Simulation summary

compound, symmetry, case, method, volume [Å³/atom], measured
Cd3In2GaP3Se3, Cm, -, rMS-RPBEl, 26.7, -
tetragonal ordered Ba0.5Sr0.5Mg, P4/mmm, -, HSEsol, 38.3, -
Si3C, R-3m, -, PBEsol, 14.4, -
rhombohedral lithium gold hydride (LiAuH2), R-3m, -, PBEsol0, 10.3, -
tetragonal intermetallic LuTi2Al4, I4/mmm, -, PET-OMAD-S (machine-learned potential), 17.5, -
FeCo2Ga, Fm-3m, +1.6% biaxial strain in the (001) plane, r²SCAN, 11.6, unstrained FeCo2Ga (Fm-3m): volume 11.80 Å³/atom (diffraction)
HfTiSi2, Amm2, -, SG4, 15.7, -
chalcopyrite CuGaSe2, I-42d, -, HSEsol, 21.4, "volume 21.76 Å³/atom (293 K, diffraction)"
monoclinic Hf3Te2SeH3I3, Cm, -, SevenNet-l3i5+D3(BJ) (machine-learned potential), 20.8, -
trigonal ordered GaAs0.5Sb0.5, P3m1, -1.2% strain applied along the [11-20] axis, r²SCAN+D3(BJ), 25.2, -
trigonal nickel gallium silicide (Ni2Ga2Si), P-3m1, -, PBEsol, 13.0, -
monoclinic intermetallic La2PdSn3, Cm, -, r²SCAN, 26.7, -
hexagonal TiMoCAs, P63mc, -, r²SCAN-L, 13.3, -
trigonal ordered K0.5Li0.5BeBi, P-3m1, -, PBEsol, 22.8, -
SrYAgTe3, Cmcm, -, r²SCAN, 31.3, -
monoclinic Bi2Si2O7, C2/m, P = 12 GPa, PBEsol, 11.8, -
Rb2SeCl4I2, I4/m, -, r²SCAN+D4, 32.9, -
tetragonal intermetallic Hf2NbIn, P4/mmm, -, PBEsol, 20.2, -
tetragonal ordered NaIn0.5Ga0.5Se2, I-4, P = 1.5 GPa, r²SCAN-L, 26.5, -
ScAlPAs, Cc, -, r²SCAN, 24.3, -
rhombohedral thallium bismuth sulfide (TlBiS2), R-3m, P = 2 GPa, PBEsol, 25.1, "TlBiS2 (R-3m) at ambient pressure: volume 26.59 Å³/atom (295 K, diffraction)"
2H-GaP, -, -, PET-OMat-S (machine-learned potential), 20.9, GaP (F-43m): volume 20.24 Å³/atom (diffraction)
tetragonal intermetallic Ag10CoNi, I4/mmm, -, r²SCAN, 16.3, -
In2Ga2AlP5, Imm2, -, GFN1-xTB (tight binding), 23.4, -